Calculations on a film with its surfaces parallel to the (111) planes of Cr (~7 Å thick, outermost Cr replaced by Mo) with HSE06 yield a computed bandgap of 0.00 eV.
With PBEsol, we obtain for a (100) slab of wurtzite-derived MgGeN2 (8.2 Å thick film) a mean NN distance of 1.851 angstrom, a geometric slab thickness excluding atomic radii of 6.609 angstrom and a shortest interatomic distance of 1.758 angstrom.
Calculations on a neutral arsenic monovacancy (VAs) in Al3GaAsSb3 (space group R3m) (vs. pure elements, 32 atoms/cell) with PBE yield a formation enthalpy of 3.32 eV.
With r2SCAN+D3(BJ)-ATM, we obtain for fergusonite NbYO4 a V/N of 12.2 A^3/atom. Experimentally, it has a volume of 12.36 Å³/atom (diffraction).
Calculations on 2H-WS2 (space group P63/mmc) with r2SCAN+rVV10 yield a cell parameter a of 3.170 angstrom and a length of lattice vector c of 12.49 angstrom. As measured, it has a = 3.154, c = 12.362 Å (tungstenite).
With SevenNet-l3i5 (machine-learned potential), we obtain for the (010) surface of Pb4SnSe5 (space group R-3m) (4.3 Å film) an E_surf of 0.15 J m⁻².
With PBE+D3, we obtain for a (100) slab of cristobalite-type BAsO4 (space group I-4) (9.0 Å thick film) a computed bandgap of 2.94 eV.
With AM05, we obtain for AlYSi (space group Cmcm) a mean density of states in a window of roughly ±0.2 eV centred on EF of 0.279 states/eV per atom.